{"formula": "cubic O2Zr", "sg": "Fm-3m, #225", "xc": "GGA-PBEsol", "electron effective mass m* [m_0]": 0.76}
{"formula": "LiNbO3", "sg": "C2/m, #12", "case": "biaxially strained by +0.5% in the (001) plane", "xc": "GGA-PBE", "remark": "doubtful", "electron effective mass m* [m_0]": 3.34}
{"formula": "Rb3AuO2", "sg": "R-3c", "xc": "SevenNet-0 (machine-learned potential)", "mean atomic volume [Å³ per atom]": 26.6}
{"formula": "BSW4", "sg": "I-4m2, #119", "xc": "GGA-PBE", "mean atomic volume [Å³ per atom]": 14.3}
{"formula": "CdMgSSe", "sg": "Pmm2, #25", "case": "ε_[010] = -1%, uniaxial", "xc": "LAK", "calculated band gap [eV]": 2.59}
{"formula": "CeLaS2Ta2", "sg": "P4mm, #99", "xc": "GGA-PBE", "N(E) within ~0.2 eV of E_F [states/eV per atom]": 1.304}
{"formula": "B2GaLaO6", "sg": "R3, #146", "xc": "AM05", "calculated band gap [eV]": 3.49}
{"formula": "BiSeBr", "sg": "Pnma", "case": "+1.6% uniaxial strain along [100]", "xc": "HSE06@PBE", "calculated minimum direct band gap [eV]": 2.301, "experimental value": "BiSeBr (Pnma): smallest direct gap = 1.54 eV (film, room-temperature photoluminescence peak)"}